mBJ run on Mg2SiGeO6 (Amm2), superlattice, 2/2 stacking finished: electron effective mass m* = 0.47 m0
HSE06 run on SrMg2AsP (Cmme), superlattice, 2/2 stacking finished: electron effective mass m* = 0.27 m0
r²SCAN run on EuLiTeH (P4/nmm) (remark: doubtful: the gap is so narrow that the bands may be inverted) finished: electron effective mass m* = 0.48 m0
PBEsol run on strontium titanium oxide (SrTiO3) (Amm2) finished: electron effective mass m* = 0.58 m0 [observed: SrTiO3 (Pm-3m): electron mass 1.8 mₑ (roughly, a density-of-states mass, at light doping, below 9 K, from the electronic specific heat, on Nb-doped single crystals)]
LDA run on InHS (P-1) finished: electron effective mass m* = 0.27 m0
LDA run on SnO (Pmn21) finished: electron effective mass m* = 0.34 m0
r²SCAN run on CsKBa2Sb2 (P-3m1), superlattice, 1/1 stacking finished: electron effective mass m* = 0.40 m0
PBEsol run on SnGeO4 (I-4m2) finished: electron effective mass m* = 0.23 m0
PBEsol+D3(BJ) run on CsSbTe2 (R3m) finished: electron effective mass m* = 0.14 m0
r²SCAN-L run on MoWO6 (P3), superlattice, 1/1 stacking finished: electron effective mass m* = 1.23 m0
PBEsol run on CaMgTaN3 (C2) finished: electron effective mass m* = 0.54 m0
WC run on NaLiTa2O6 (R3), superlattice, 1/1 stacking finished: electron effective mass m* = 0.86 m0